Calculated properties

According to PET-MAD-S 1.6 (machine-learned potential), Sc2AlN3 (Immm) has an isotropic shear modulus μ (Hill approximation) of 168.6 GPa, a Young's modulus E in the Hill approximation of 399.6 GPa, a ν (Hill average) of 0.185, a longitudinal acoustic velocity (polycrystalline average) of 10.13 km s⁻¹, a polycrystalline shear wave velocity of 6.299 km s⁻¹ and an elastic-constant Debye temperature T_D of 948.5 K.

At the PBE level, rock-salt YS (Fm-3m) shows a volume per atom of 21.1 Å^3/atom. In experiments on it, the volume is 20.65 Å³/atom (diffraction).

At the MACE-MPA-0 (machine-learned potential) level, Ag₅PS₄Cl₂ (Amm2, orthorhombic) shows a formation energy per atom of -0.31 eV atom⁻¹.

At the PBE level, In₂Cu₃ScO₆ (C2/m, monoclinic) (-0.75% [100] uniaxial strain) shows an energy difference ΔE with respect to the unstrained lattice of 0.456 meV per atom and a uniaxial stress (tension positive) of -1.356 GPa.

At the PBEsol level, Ti2ZrC3 (I4/mmm) (on the lattice of Ti2VC3) shows a ρλ product along [001] of 25.19 10⁻¹⁶ Ω m².

According to LDA, MgS (P6₃mc, hexagonal) has a volume per atom of 21.9 Å^3/atom. When MgS (Fm-3m) is measured, the volume is 17.61 Å³/atom (diffraction).

At the MACE-MPA-0 (machine-learned potential) level, CdPbSSe (P4/mmm, tetragonal) (remark: without LO-TO splitting) shows a highest phonon wavenumber at q = 0 (without LO–TO splitting) of 134 cm^-1.

According to PET-MAD-S 1.6 (machine-learned potential), ZrCu (Pm-3m, cubic) (under biaxial strain of -1% in the (111) plane) has a volume per atom of 17.1 Å^3/atom.

At the rev-vdW-DF2 level, SnMgGe₂O₄ (Cm, monoclinic) shows a hole effective mass m_h* harmonically averaged over directions of 1.566 m₀.

According to LDA, NiV2S4 (C2/m) (remark: doubtful: it includes the strain energy of another functional's geometry) has a formation energy per atom of -1.02 eV atom⁻¹.

At the SevenNet-l3i5 (machine-learned potential) level, Ta₄N₅ (I4/m, tetragonal) (under biaxial strain of +1% in the (110) plane) shows an energy difference ΔE with respect to the unstrained lattice of 3.673 meV per atom and an average in-plane stress (tensile positive) of 5.144 GPa.

At the LDA level, TaInYKO₆ (P4mm, tetragonal) (in the unit cell of KYBiTaO₆) shows a hole effective mass m_h* harmonically averaged over directions of 1.701 m₀.